First-principles data

- monoclinic germanium phosphide (space group C2/m, no. 12): LAK E_f 0.0 eV atom⁻¹; vs experiment: formation enthalpy -21 kJ/mol (298.15 K)
- CsTmCdTe3 (space group Cmcm, no. 63): PBE (remark: 4f levels left out) computed smallest valence-to-conduction band separation at the same k-point 1.56 eV; vs experiment: band gap 2.01 eV (orthorhombic)
- lithium perchlorate (space group Pnma, no. 62): LAK lattice parameter a 8.627 Å, b 6.703 Å, c 4.785 Å; vs experiment: a = 8.657, b = 6.913, c = 4.832 Å (diffraction, on the paper's own axes)
- γ-CuI (space group F-43m), on the r2SCAN+rVV10 structure: PBEsol (remark: on the structure from r²SCAN+rVV10, of the electrons alone, at long wavelengths) optical refractive index 2.58, double refraction 0.000; vs experiment: refractive index 2.346 (at 589.3 nm)
- Hf2InC MAX phase (space group P63/mmc): r²SCAN lattice parameter a 3.313 Å, c 14.779 Å; vs experiment: a = 3.304 Å (powder, X-ray diffraction)
- half-Heusler HfPtSn: PBE+D3 lattice parameter a 6.328 Å; vs experiment: a = 6.31 Å (diffraction)
- Heusler Ni2MnSn (space group Fm-3m): OFR2 mean atomic volume 13 Å³ per atom; vs experiment: volume 13.91 Å³/atom (diffraction)
- LiYbW2O8 (space group P2/c, no. 13): HSEsol E_f -2.6 eV atom⁻¹
- Eu3In2P4 (space group Pnnm, no. 58): r²SCAN E_f -1.0 eV atom⁻¹
- lithium tungsten oxide (space group R-3, no. 148): HSEsol lattice parameter a 14.259 Å, c 9.505 Å; vs experiment: a = 14.361 Å (trigonal, 300 K, powder XRD)
- Bi2Fe4O9 (space group Pbam, no. 55): r2SCAN+D4 spin contribution to the Fe magnetic moment 3.81 μB, spin contribution to the O magnetic moment 0.20 μB; vs experiment: ordered moment 3.73 μB (single crystal, for Fe, 15 K, single-crystal neutron diffraction)
- cubic nickel(II) oxide: B3LYP ε∞ 5.57; vs experiment: electronic permittivity 5.43
- perovskite RbMnF3 (space group Pm-3m): r2SCAN0 computed smallest valence-to-conduction band separation at the same k-point 6.90 eV
- zinc-blende CuCl (space group F-43m): r2SCAN0 aggregate shear modulus 9.80 GPa, effective isotropic Young modulus Y 27.7 GPa, isotropic Poisson's ratio 0.411, second-order elastic constant C11 58.8 GPa, second-order elastic constant C12 48.1 GPa, second-order elastic constant C13 48.1 GPa; vs experiment: shear modulus 8.9 GPa, Young's modulus 24.8 GPa, Poisson's ratio 0.396 (zincblende, Hill average from single-crystal stiffnesses, ultrasonic pulse), C11 45.4 GPa (single crystal, 300 K), C12 36.3 GPa (single crystal, 300 K)
- orthorhombic zinc monoantimonide: r2SCAN+D4 mean atomic volume 24 Å³ per atom; vs experiment: volume 24.41 Å³/atom (diffraction)
- K2FeGe3Se8 (space group P2_1, no. 4): r2SCANh E_f -0.7 eV atom⁻¹
- ZnS2 (space group Pa-3), on the r2SCAN structure: QSGW with the vertex computed bandgap energy 2.9 eV; vs experiment: band gap 2.7 eV
- cubic Laves phase ZrMo2: optB86b-vdW aggregate shear modulus 58.2 GPa, effective isotropic Young modulus Y 159 GPa, isotropic Poisson's ratio 0.366, second-order elastic constant C11 265 GPa, second-order elastic constant C12 165 GPa, second-order elastic constant C13 165 GPa; vs experiment: shear modulus 66.1 GPa (C15 Laves, polycrystal, sample with 5% Mo, corrected for porosity, ultrasonic pulse-echo)
- mercury(I) chloride (space group I4/mmm, no. 139): r2SCAN, corrected for spin-orbit coupling E_f -0.7 eV atom⁻¹; vs experiment: formation enthalpy -132.6 kJ/mol, or -0.6872 eV/atom (tetragonal, 298 K)
- Mn2Mo3O8 (space group P6_3mc, no. 186): HSEsol computed bandgap energy 2.5 eV
- iron disilicide (space group Cmce, no. 64): MS2 spin contribution to the Fe magnetic moment 0.00 μB
- Zn2P2S6 (space group C2/m), on the r2SCAN+rVV10 structure: G0W0 from HSE06 computed bandgap energy 3.7 eV; vs experiment: optical gap 3.4 eV
- AuCu3-type uranium trialuminide: revPBE mean atomic volume 20 Å³ per atom; vs experiment: volume 19.23 Å³/atom (diffraction)
- L12 FeNi3: revPBE second-order elastic constant C33 260 GPa, second-order elastic constant C44 125 GPa, second-order elastic constant C66 125 GPa; vs experiment: C44 124 GPa (298 K)